We ran DFT (PBE) on GaInSb2 (P3m1) and found that its volume is 33.3 Å³/atom.
We ran r2SCAN+rVV10 on the (010) surface of TaVO5 (P21/m) (5.6 Å film) and found that its ionization energy is 7.24 eV.
When the (001) facet of AlN (Fm-3m) (d_slab = 6.1 Å) is calculated with DFT (PBEsol), the mean distance to the nearest neighbour is 2.014 Å, the distance between the film's outermost nuclei is 4.139 Å and the shortest distance between two atoms is 1.999 Å.
We ran DFT (PBE) on a neutral zirconium vacancy in HfO4Zr (Pc) (24-atom cell, chemical potentials of the pure elements) (remark: doubtful: it includes the strain energy of another functional's geometry) and found that its formation energy is 15.69 eV.
We ran non-SCC DFTB (tight binding) on the (010) facet of CSi (Cm) (d_slab = 4.3 Å) and found that its surface energy is 1.11 J/m2. In the lab, CSi (hexagonal, P63mc) shows a mean surface energy of 3 J/m².
We ran PW91 on AlInSe4Tl2 (I-42m) and found that its mean electron effective mass is 0.34 m_e.
We ran DFT (LDA) on a neutral aluminum vacancy in AlCo2 (P-3m1) (36-atom host supercell, Al-rich regime) (remark: doubtful: it includes the strain energy of another functional's geometry) and found that its formation energy is 3.60 eV.
When a 2D sheet of Ge2SeTe is calculated with hybrid DFT (HSE06), the calculated band gap is 1.33 eV.
We ran revTPSS on Cd3Hg2STe4 (Cm) (remark: doubtful: it includes the strain energy of another functional's geometry) and found that its formation energy is -0.25 eV/atom.
We ran DFT (r2SCAN) on the (100) facet of CoRuSi2V2 (Pmn2_1) (d_slab = 3.7 Å) (remark: doubtful: it includes the strain energy of another functional's geometry) and found that its surface energy is 2.52 J/m2.
When Cu substituting for Co (6-fold site) in Co9S8 (I4/mmm) (1 in 18) is calculated with DFT (PBEsol), the density of states within about 0.4 eV of the Fermi level is 0.493 states/eV per atom.
We ran DFT (PBEsol) on the (100) facet of NbO4Ti (I-4m2) (d_slab = 7.8 Å) and found that its surface energy is 0.67 J/m2.
When HfN3Zr2 (P-3m1) is calculated with PET-MAD-S 1.6 (machine-learned potential), the formation energy is -1.96 eV/atom.
When PtNi2 (P-3m1) is calculated with DFT (PBEsol), the volume is 12.3 Å³/atom.
When Zr2Au (I4/mmm) is calculated with DFT (PBEsol), the formation energy is -0.44 eV/atom.
When Ag3SbSe3 (R3c) is calculated with DFT (PBE), the volume is 26.0 Å³/atom.
When C5Ti8 (R-3m) is calculated with DFT (r2SCAN), the volume is 12.4 Å³/atom.
We ran PBE+D4 on neutral interstitial bismuth in BiCs2F6Na (P4/mmm) (30 atoms/cell) (remark: doubtful: the moment doesn't fit the electron count, so bands are partly filled on this k-mesh) and found that its net spin moment of the cell is 2.333 μB and its largest spin moment on one atom is 1.847 μB.
We ran DFT (LDA) on the (010) facet of rammelsbergite (As2Ni) (d_slab = 5.8 Å) (remark: doubtful: it includes the strain energy of another functional's geometry) and found that its surface energy is 1.34 J/m2.
When AlInN8Sc6 (P2) is calculated with TPSS (remark: doubtful: it includes the strain energy of another functional's geometry), the formation energy is -1.58 eV/atom.
When a phosphorus dopant on a carbon site (next to 4 Ta) in C2SiTa (P6_3mc) (sublattice concentration 1/24) is calculated with DFT (PBE), the density of states within about 0.4 eV of the Fermi level is 0.285 states/eV per atom.
When the (110) surface of NaBi (P4/mmm) (4.8 Å film) is calculated with PBE+D3, the work function is 2.84 eV.
When a neutral magnesium vacancy (site 2 of 3) in HfMg4O8Ti (P222_1) (28 atoms/cell) is calculated with B3LYP, the calculated widest gap near the Fermi level is 3.007 eV, the calculated gap between filled and empty levels is 0.000 eV, the net spin moment of the cell is 2 μB and the largest spin moment on one atom is 0.546 μB.
We ran DFT (LDA) on the (010) facet of GePt2Si (P2_1/m) (d_slab = 5.5 Å) (remark: doubtful: it includes the strain energy of another functional's geometry) and found that its surface energy is 1.57 J/m2.
When a palladium dopant on a copper site in AgCuGa2Se4 (I-4) (sublattice concentration 1/4) is calculated with DFT (PBEsol), the substitution energy is 0.82 eV.
We ran PBE+D3(BJ) on a sheet of 2H-SnS2 (P-3m1) (1 layer) and found that its calculated smallest direct gap is 1.829 eV. Measurements on bulk SnS2 (P-3m1) find a smallest direct gap of 2.88 eV (optical measurement).
We ran DFT (PBEsol) on Ge2Ru2Th (I4/mmm) and found that its density of states within about 0.4 eV of the Fermi level is 0.493 states/eV per atom.
When CN2Ti2V (P3m1) is calculated with DFT (PBEsol), the volume is 9.1 Å³/atom.
When CGe3Si4 (P-43m) is calculated with DFT (r2SCAN) (remark: doubtful: it includes the strain energy of another functional's geometry), the energy of mixing from SiC and SiGe in the F-43m structure is 288.7 meV/atom.
We ran DFT (r2SCAN) on GeO8SiSn2 (Pmmm) and found that its hole mass (harmonic mean over directions) is 1.771 m_e.
When a 2D sheet of InTe is calculated with DFT (r2SCAN), the electron affinity is 3.87 eV.
We ran DFT (PBEsol) on neutral antisite molybdenum on the hafnium sublattice in Hf2MoN4Nb (P-6m2) (32 atoms/cell) and found that its density of states within about 0.4 eV of the Fermi level is 0.395 states/eV per atom.